Calculated properties

| compound | symmetry | case | theory | mean atomic volume [Å3/atom] | lab value |
|---|---|---|---|---|---|
| tungsten mononitride (WN) | P63mc | +0.8% biaxial strain in the (0001) plane | DFT (PBEsol) | 10.1 | unstrained WN (P-6m2): volume = 10.23 Å³/atom (diffraction) |